{"formula": "rhombohedral NaPO3", "sg": "R-3c, rhombohedral", "case": "ε_biax = +3% in the (0001) plane, all other strains zero", "xc": "r2SCAN", "average nearest-neighbor distance [angstrom]": 1.672, "shortest P–X distance (X in the first shell) [angstrom]": 1.481, "maximum distance from P to its first-shell neighbors [angstrom]": 1.481}
{"formula": "trigonal ordered Mg0.5Cd0.5Te", "sg": "P3m1, trigonal", "xc": "PBEsol", "calculated band-gap energy [eV]": 1.31}
{"formula": "tetragonal Cs2AgBiBr6", "sg": "I4/mmm, tetragonal", "xc": "PW91", "calculated band-gap energy [eV]": 1.17, "expt.": "Cs2AgBiBr6 (cubic double perovskite, Fm-3m): band gap 2.05 eV (powder, UV-Vis absorption)"}
{"formula": "trigonal Ti3Mo2Cu5", "sg": "P3m1, trigonal", "case": "at p = 5 GPa", "xc": "r2SCAN", "mean density of states in a window of roughly ±0.2 eV centred on EF [states/eV per atom]": 0.894}